We ran GFN1-xTB (tight binding) on InAl2P3 (P3m1, trigonal) and found that its atomic volume is 23.1 A^3/atom. Experiment gives Au2P3 (C2/m) a volume of 18.77 Å³/atom (diffraction). When Au2P3 (C2/m, monoclinic) is calculated with vdW-DF-cx, the atomic volume is 18.9 A^3/atom.